- Ti-Mo-In compound TiMo2In (P4/nmm), (001) face: DFT-r2SCAN surface energy per unit area 0.3 J/m2
- (110)-oriented Y2O5C surface (Cmcm): DFT-r2SCAN ionisation energy 6.7 eV
- CuAu-ordered GaInP2 (P-4m2): DFT-HSE06 theoretical E_gap 1.8 eV; vs measured: GaInP2 (alloy, F-43m): band gap = 1.9 eV (295 K)
- magnesium palladium hafnium bromide (Mg6PdHf5Br36) (P321), (0001) face: DFT-r2SCAN surface energy per unit area 0.0 J/m2
- Hf3B2Te (P63/mmc): r²SCAN, harmonic softest optical mode frequency at the Γ point (r2SCAN, negative for an unstable mode) 49 cm^-1, highest optical phonon frequency at the Gamma point calculated with r2SCAN without LO/TO splitting 569 cm^-1, lowest cell-doubling phonon frequency (r2SCAN, negative if imaginary) 28 cm^-1, largest imaginary phonon frequency (r2SCAN, given as negative, 0 if none) 0 cm^-1, maximum phonon frequency (r2SCAN) 600 cm^-1, first moment of the normalized r2SCAN phonon density of states 260 cm^-1
- ZnGeTeO6 (P312): DFT-HSE06 formation energy per atom -1.3 eV per atom
- rubidium copper tantalum telluride (RbCu2TaTe4) (Ama2), (010) face: r²SCAN+rVV10 surface energy per unit area 0.2 J/m2
- Ti2CO (I4_1/amd): DFT-r2SCAN shear modulus 169 GPa, Young's modulus 409 GPa